- tetragonal Li₅MoNAs₂ [P4/mmm]: DFT-r2SCAN volume 13.5 Å^3/atom
- tetragonal AgZr₂ [I4/mmm]: DFT (LDA) volume 20.0 Å^3/atom [experiment: volume = 21.08 Å³/atom (diffraction)]